Calculated properties

monoclinic Hf₃S₆Se₂Sn (space group C2/m), freestanding sheet, 1L
functional: r²SCAN+D3(BJ)
energy of cleavage: 0.30 J m⁻²

tetragonal InRbTe₂ (space group I4/mcm), (101) face, t_film = 11.3 Å
functional: PBEsol
computed Eg (direct): 1.411 eV

rhombohedral Br₂LaZr (space group R3m)
functional: PBE+D3(BJ)
volume: 28.8 Å³/atom

Mg7ZnO8 (space group P2/m), Li substituting for Mg (site 3 of 5), 14.3% Li
functional: PBEsol
a-axis lattice constant: 5.132 angstrom
unit-cell parameter b: 2.987 angstrom
unit-cell parameter c: 9.849 angstrom
average distance from the dopant site to its 6 nearest neighbors: 2.137 angstrom
relative change in mean atomic volume: -1.296 %

rhombohedral STaTe (space group R3m), freestanding sheet, 1L
functional: PBE+D3(BJ)
E_f: -0.59 eV/atom

trigonal C₂GePb₃ (space group P3m1), (112̄0) face, t_film = 6.0 Å
functional: PBE+D3
remark: doubtful: it includes the strain energy of another functional's geometry
surface energy per unit area: -0.13 J m⁻²

tetragonal AuCoPb₄ (space group I422), (100) face, t_film = 6.9 Å
functional: PBEsol
electronic DOS in a window of about ±0.2 eV centered on the Fermi energy: 0.592 states/eV per atom

rhombohedral Si (space group R3̄m), neutral Siᵢ, +1% biaxial (111) strain, 32-atom supercell, elemental reference states
functional: SCC-DFTB (tight binding)
formation enthalpy: 6.35 eV

tetragonal LaC2 (space group I4/mmm), (110) surface, 11.0 Å film
functional: optB88-vdW
remark: doubtful: it includes the strain energy of another functional's geometry
surface energy per unit area: 0.86 J m⁻²

cubic CaS₄Sn₃ (space group Pm3̄m)
functional: MACE-MPA-0+D3(BJ) (machine-learned potential)
volume: 24.0 Å³/atom

triclinic Ge₂O₈SiSn (space group P1̄)
functional: PBE
bulk modulus B: 209 GPa

SrPbO3 (space group Imma)
functional: LAK
average electron effective mass: 0.44 m₀

SrAlSi (space group P-6m2), (11-20) surface, 8.5 Å film
functional: PBEsol
work function Φ: 3.81 eV

AuBe (space group P213)
functional: AM05
remark: doubtful: it includes the strain energy of another functional's geometry
E_f: -0.20 eV/atom

rhombohedral GaInN₂ (space group R3m), neutral V_In, 28-site supercell
functional: PBE0@PBE
computed largest spacing between adjacent energy levels near the Fermi level: 1.403 eV
computed energy gap between occupied and unoccupied states: 1.403 eV
total spin moment per cell: 3 μB
maximum spin magnetic moment on a single atom: 0.263 μB
measured: In0.5Ga0.5N (alloy, wurtzite, P63mc): band gap 1.75 eV (film, 295 K, optical absorption)

monoclinic AsIn₃PSb (space group Cm), (010) face, t_film = 8.7 Å
functional: r²SCAN
computed bandgap: 1.28 eV

orthorhombic PdSi, (010) face, t_film = 5.2 Å
functional: LDA
computed bandgap: 0.00 eV
measured: bulk PdSi (B31, Pnma): band gap 0 eV (a metal, no gap)

rhombohedral AlIn₃O₆ (space group R3), neutral V_In (site 2 of 3), 40-site supercell
functional: PBE
total spin moment per cell: 2.999 μB
maximum spin magnetic moment on a single atom: 0.426 μB

triclinic GeSi₁₁ (space group P1), As_Si (site 4 of 6), 1 of 33 replaced
functional: AM05
remark: doubtful: it includes the strain energy of another functional's geometry
substitutional energy: 0.44 eV

rhombohedral CuO₂Ti (space group R3̄m)
functional: PBEsol
volume: 10.9 Å³/atom

trigonal FeNiSe₂ (space group P3̄m1)
functional: optB86b-vdW
electronic DOS in a window of about ±0.2 eV centered on the Fermi energy: 1.054 states/eV per atom
avg. Fermi velocity vF: 2.579 10⁵ m/s

trigonal MoN (space group P3m1), P_N, 1 of 18 replaced
functional: PW91
electronic DOS in a window of about ±0.4 eV centered on the Fermi energy: 0.541 states/eV per atom

cubic Ga₃InSb₄ (space group P4̄3m)
functional: PET-OMat-S+D3(BJ) (machine-learned potential)
volume: 30.3 Å³/atom

monoclinic Cd₂Cl₆Zn (space group C2/m)
functional: PET-OMAD-S+D3(BJ) (machine-learned potential)
volume: 22.2 Å³/atom